{"formula": "L12 GaPt3", "sg": "Pm-3m", "xc": "DFT-r2SCAN", "volume [A^3/atom]": 14.9, "observed": "GaPt3 (P4/mbm): volume = 14.76 Å³/atom (diffraction)"}
{"formula": "cubic AlGd3B", "sg": "Pm-3m", "xc": "DFT-PBE", "volume [A^3/atom]": 25.7}